compound & space group & system & method & remark & result & experiment \\
\hline
cubic cobalt fluoride & Pa-3 & moments at tetrahedral angles & PBEsol & - & magnetization M 0.0 μ_B/atom & - \\
hexagonal BaMnCO3F2 & P6_3/m & AFM, alternating (0001) planes & LDA+U & doubtful: it includes the strain energy of another functional's geometry & energy relative to the FM-initialized state -0.18 meV per Mn atom & - \\
tetragonal HgCoC4N4Se4 & I-4 & -1.6% biaxial strain parallel to (001) & PET-OMat-S+D3(BJ) (machine-learned potential) & doubtful: it relaxed to a cell whose proportions differ from the given one's by over 8% & strain energy per atom 0.632 meV/atom; average in-plane stress (tensile positive) -0.335 GPa & - \\
triclinic IBr3 & P-1 & P = 1 GPa & DD-r2SCANH & - & theoretical minimum direct band gap 2.293 eV & - \\
trigonal Sc2TiN3 & P-3m1 & - & r2SCAN & - & density of electronic states g(E) within roughly 0.2 eV on either side of the Fermi level 0.225 states/eV per atom & - \\
tetragonal Ca3Ag2Sn & P4/mmm & - & HISS & - & volume 27 Å³/atom & - \\
monoclinic Rb2Se5 & C2/m & cell parameters taken from K2Se5 & HSE06 & - & theoretical minimum direct band gap 1.885 eV; hole effective mass mh* harmonically averaged over directions 0.489 m_e & - \\
tetragonal CoPd4Ni2Cu & P4mm & - & PBEsol & - & volume 13 Å³/atom & - \\
tetragonal TaVPd & P4mm & P = 1.5 GPa & r2SCAN & - & volume 15 Å³/atom & - \\
Ag2MgSiO4 & I-4 & - & r2SCAN & - & onset energy of strong light absorption (abs. coeff. 10/μm) 4.418 eV; reflectance (589 nm) 10.89 %; refractive index n (λ = 589 nm) 1.979; extinction coefficient at 589 nm 0.096; refractive index n (λ = 193 nm) 2.120; extinction coefficient at 193 nm 0.573 & - \\
tetragonal CoInGe & P4/nmm & - & r2SCAN & - & density of electronic states g(E) within roughly 0.2 eV on either side of the Fermi level 0.348 states/eV per atom; spin polarization around the Fermi energy 1.17 %; maximum atom-resolved spin moment 0.808 μB & - \\
trigonal Ca3Ag2Sn2As4 & P-3m1 & cell parameters taken from Ca3Ag2Sn2P4 & TM & - & density of electronic states g(E) within roughly 0.4 eV on either side of the Fermi level 0.171 states/eV per atom & - \\
tetragonal Rb3MnO4 & I-42m & P = 0.5 GPa & PBEsol & - & volume 20 Å³/atom & - \\
orthorhombic LaNi2AsN & Cmcm & - & PBEsol & - & density of electronic states g(E) within roughly 0.2 eV on either side of the Fermi level 0.698 states/eV per atom & - \\
cubic tin(II) telluride & - & -1.6% [001] uniaxial strain & PBEsol & - & volume 31 Å³/atom & unstrained SnTe (Fm-3m): volume = 31.11 Å³/atom (diffraction) \\
tetragonal Ca2AsH & P4/nmm & - & HSE06 & - & volume 20 Å³/atom & - \\